Simulation summary

VZrTiS6, free-standing 2D crystal by HSE03 => calculated energy band gap 0.00 eV
MgCd2S3 (space group Pmn21) by HSE06@PBE => calculated energy band gap 2.51 eV
tetragonal Y8O8STe3 (space group P4/mmm), external pressure of 2 GPa by DFT (PBEsol) => calculated energy band gap 1.05 eV
monoclinic ZrSi3O8 (space group C2/m) by DFT (PBE) => calculated energy band gap 3.04 eV
cubic Mo6CuPt (space group Pm-3) by TPSS => calculated energy band gap 0.00 eV
wurtzite LiF, -1% equibiaxial strain in (0001) by GW (G0W0 from PBE) => calculated energy band gap 12.12 eV [observed: unstrained LiF (Fm-3m): band gap = 13.7 eV (single crystal, direct)]
monoclinic C2Ge3Si3 (space group Cm) by DFT (PBEsol) => calculated energy band gap 0.00 eV
orthorhombic TiWO5 (space group Pmc2_1), +2% equibiaxial strain in (001) by DFT (r2SCAN) => calculated energy band gap 2.42 eV
rhombohedral WHfCSi (space group R3m), lattice fixed to that of WTiCSi by DFT (PBEsol) => calculated energy band gap 0.00 eV
trigonal In3GaTe2Se2 (space group P3m1) by PBE+D3(BJ) => calculated energy band gap 0.23 eV
hexagonal Al2TeSe (space group P6_3mc) by HSE06@PBE => calculated energy band gap 1.55 eV
trigonal Ga2PAs (space group P3m1) by hybrid DFT (HSE06) => calculated energy band gap 1.88 eV [observed: Ga2PAs (alloy, F-43m): band gap = 2.0 eV (300 K)]